HSE03 gives polar orthorhombic hafnium oxide(1 0 0) [#29] (5.3-Å-thick slab) (remark: doubtful: the cells may differ in a second way, such as a distortion that only some of them made, so their differences needn't come from the stated change) a calculated band gap of 5.3 eV. Measurements on bulk HfO2 (monoclinic, P21/c) find a band gap of 5.8 eV.
WC predicts that sphalerite (zinc sulfide) has a calculated band gap of 2.0 eV. Measurements on ZnS (F-43m) find a band gap of 3.68 eV (cubic, 298 K).
DFT-HSE06 gives a 2D sheet of trigonal ordered SnS₀.₅Se₁.₅ [#164] (2-layer-thick film) a calculated band gap of 1.4 eV.
HSE03 gives monoclinic ordered Ge₀.₅Si₀.₅O₂(0 0 1) [#13] (7.0-Å-thick slab) a calculated band gap of 4.3 eV.
HSE06@PBE predicts that monoclinic PbSi₂N₄ [#6] has a calculated band gap of 1.9 eV.
HSE06@PBE gives monoclinic InGa₂Al₃P₆ [#8] a calculated band gap of 2.2 eV.
PBE+D3(BJ) predicts that monoclinic ordered W₀.₅Mo₀.₅S₂ [#6] has a calculated band gap of 0.8 eV. When W0.5Mo0.5S2 (alloy, P63/mmc) is measured, the band gap is 1.4 eV (photoluminescence at ambient conditions).
GW (G₀W₀@PBE) gives CsRbO6Cl2 [R3m] a calculated band gap of 8.4 eV.
LDA+SOC predicts that a sheet of HfSTe [P3m1] (1 layer) has a calculated band gap of 0.0 eV.
HSE06@PBE predicts that trigonal MgCdSTe(112̄0) [#156] (6.5-Å-thick slab) has a calculated band gap of 2.9 eV.
PBE0@PBE gives orthorhombic GaAl₂P₃(0 1 0) [#44] (11.7-Å-thick slab) a calculated band gap of 2.6 eV.
HSE06@PBE predicts that orthorhombic magnesium silicon nitride(1 0 0) [#33] (13.2-Å-thick slab) has a calculated band gap of 3.6 eV. In experiments on bulk MgSiN2 (wurtzite-type superstructure, orthorhombic, Pna21), the band gap is 5.6 eV (powder, X-ray absorption and emission spectroscopy).
HSE03 gives rhombohedral GeSb₂SeTe₃ [#160] (remark: doubtful: the step to a band edge, which was taken from another method's bands, may not hold here) a calculated band gap of 0.2 eV.
SCAN gives wurtzite aluminum nitride(112̄0) (9.4-Å-thick slab) a calculated band gap of 3.5 eV. Measurements on bulk AlN (wurtzite, P63mc) find a band gap of 6.2 eV (298 K).
HSE06@PBE gives Mg4SnGeSi2N8 [P1] a calculated band gap of 4.1 eV.
PBE0@PBE predicts that tetragonal boron thiophosphate (BPS₄) [#82] has a calculated band gap of 4.2 eV. When BPS4 (alloy, Ibam) is measured, the band gap is 3.3 eV (UV-vis-NIR spectroscopy).
DFT-PBE gives orthorhombic HgZn₂SeTe₂(1 0 0) [#44] (4.3-Å-thick slab) a calculated band gap of 1.7 eV.
HSE06@PBE gives the (110) surface of zinc-blende SiGe [F-43m] (3.9 Å film, hydrogen-capped) a calculated band gap of 2.9 eV. Measurements on Si0.5Ge0.5 (alloy, amorphous) find an optical gap of 1.45 eV (film, hydrogenated a-Si,Ge:H, about 50 at.% Ge, glow discharge, Tauc plot).
DFT-PBE predicts that ferroelectric lithium tantalate(112̄0) [#161] (7.8-Å-thick slab) has a calculated band gap of 3.2 eV. Experimentally, bulk LiTaO3 (R3c) has a band gap of 4.8 eV.
WC predicts that CsCl-type LiAg [#221] has a calculated band gap of 0.0 eV.
PBE0 predicts that cubic strontium titanate [#221] has a calculated band gap of 4.0 eV. Experiment gives it a band gap of 3.2 eV (cubic perovskite).
HSE06@PBE predicts that LuYO3 [P3m1] has a calculated band gap of 6.2 eV.
PBE0 predicts that monoclinic CdTaVO₆ [#8] has a calculated band gap of 4.2 eV.
DFT-PBE predicts that orthorhombic PdNiSi₂(0 1 0) [#26] (17.8-Å-thick slab) has a calculated band gap of 0.0 eV.
HSE06+D3(BJ) gives Y2ScGaN4 [R3m] a calculated band gap of 1.5 eV.
AM05 predicts that zinc blende gallium arsenide(1 1 0) [#216] (10.0-Å-thick slab) has a calculated band gap of 0.9 eV. Experimentally, bulk GaAs (F-43m) has a band gap of 1.42 eV (298 K, direct).
HSE06@PBE gives chalcopyrite InGaP2 [I-42d] a calculated band gap of 2.0 eV. In experiments on InGaP2 (phase not stated), the band gap is 1.83 eV (p-type).
DFT-PBEsol predicts that monoclinic Ta₃Nb₄VC₅N₃ [#8] has a calculated band gap of 0.0 eV.
PBE+D2 gives tetragonal yttrium tetraboride (YB₄) [#127] a calculated band gap of 0.0 eV. In the lab, YB4 (P4/mbm) shows a band gap of 0 eV (tetragonal, a metal, no gap).
DFT (LDA) gives orthorhombic Al₅NP₄(1 0 0) [#44] (7.5-Å-thick slab) a calculated band gap of 1.4 eV.
DFT-PBE gives orthorhombic Ta₂VC₃(0 1 0) [#71] (10.9-Å-thick slab) a calculated band gap of 0.0 eV.
DFT-PBE predicts that the (100) surface of HfTiO4 [P-421m] (4.8 Å film) has a calculated band gap of 3.6 eV. In the lab, HfTiO4 (orthorhombic, Pbcn) shows an optical gap of 3.42 eV (film, annealed, indirect allowed transition, XPS Hf:Ti 0.38:0.62, optical absorption).